Calculated properties

ordered Cd0.5Zn0.5Se0.5S0.5 (space group No. 25), -2% (001) biaxial strain by DFT-PBE → calculated bandgap 0.9 eV; vs expt.: Cd0.5Zn0.5Se0.5S0.5 (wurtzite, P63mc): band gap = 2.45 eV (film, 300 K, optical transmission)
MoW2NbS8 (space group No. 156), under 2 GPa by GFN1-xTB (tight binding) → density of states N(E) averaged over approximately E_F ± 0.4 eV 0.257 states/eV per atom
ordered Ga0.5Al0.5N (space group No. 156) by DFT-PBEsol (remark: without LO-TO splitting) → highest optical phonon frequency at Γ 700 cm⁻¹
AgNa4KSb2 (space group No. 166) by DFT-PBEsol → electron effective mass 0.50 m₀
InS, two-dimensional (2D) nanosheet, +1.5% in-plane uniaxial strain perpendicular to the shortest lattice vector, other dimensions fixed by HSE06@PBE → calculated bandgap 2.3 eV
BaSiO2S (space group No. 123) by DFT-PBE (remark: doubtful) → density of states N(E) averaged over approximately E_F ± 0.2 eV 0.132 states/eV per atom
Au2In2O3Te3 (space group No. 5) by DFT-r2SCAN (remark: doubtful: it includes the strain energy of another functional's geometry) → E_form -0.6 eV/atom
MoKO4 (space group No. 88) by PET-OMat-S (machine-learned potential) → lowest optical phonon frequency at Γ (imaginary shown as negative) -132.2 cm⁻¹